Simulation summary

NbIr2Rh [#63] by r²SCAN => N(E) within ~0.2 eV of EF 0.420 states/eV per atom
Mn2GeCl6 [P-31m] by HSE06 => calculated band-gap energy 4.32 eV
WFeIr6 [#123] by r²SCAN => cell volume per atom 14.2 Å³/atom
IrWO4 [#109], -1.6% axial strain in the [100] direction by vdW-DF-cx => N(E) within ~0.4 eV of EF 0.434 states/eV per atom
Sc2In2P3F3 [C2], -1.5% uniaxial strain along [010] by PBEsol => electron band mass 0.21 mₑ
NaYSSe [#160], under +4.5% shear between [0001] and [1-100] by HSE06+BSE => median optical transition energy E_med 5.648 eV
LuAsSb [#129] by LDA (remark: doubtful: it includes the strain energy of another functional's geometry) => heat of formation -0.70 eV/atom
La2SiO5 [C2/c], +3% biaxial strain in the (001) plane by r²SCAN => lattice parameter along the a axis 11.78 angstrom, b lattice parameter 12.21 angstrom, length of lattice vector c 11.40 angstrom, calculated density 4.754 g/cc, average distance from each atom to its closest neighbor 1.920 angstrom, minimum first-shell distance around Si 1.637 angstrom
FeRhPd2 [P4/mmm], on the lattice of FeRhNi2 by PBEsol => stiffness matrix element C12 404.7 GPa, stiffness matrix element C13 406.4 GPa, stiffness matrix element C33 619.6 GPa, stiffness matrix element C44 236.5 GPa, maximum site-projected spin moment 2.848 μB, Poisson's ratio (Hill) 0.340
HfV2N [#129] by PET-OMAD-S (machine-learned potential) => G_Hill 72.89 GPa, E_VRH 195.8 GPa, stiffness matrix element C11 349.1 GPa, stiffness matrix element C12 167.5 GPa, stiffness matrix element C13 122.0 GPa, stiffness matrix element C33 352.5 GPa
Au2Al2S3Te [#5] by SCAN => hole eff. mass (directional harmonic avg.) 0.564 mₑ
AgGaGeSe4 [#82] by HSE06 => calculated direct gap Eg,dir 2.275 eV [expt.: Ag0.5Ga0.5Ge0.5Se2 (alloy, I-42d): band gap = 1.85 eV (optical absorption)]
W4Mo3 [#166], under biaxial strain of +2.4% in the (0001) plane by PET-MAD-S 1.6 (machine-learned potential) => cell volume per atom 16.3 Å³/atom
Rb2HgSnSe4 [#121] by SevenNet-l3i5 (machine-learned potential) => G_Hill 5.67 GPa, E_VRH 15.15 GPa, stiffness matrix element C11 24.38 GPa, stiffness matrix element C12 11.08 GPa, stiffness matrix element C13 6.17 GPa, stiffness matrix element C33 46.36 GPa
Ge2Bi2Se5, nanosheet by mTASK => E_vac − E_VBM 5.41 eV
C4H12Pb [#62] by HSE06+D3(BJ) => electron band mass 0.57 mₑ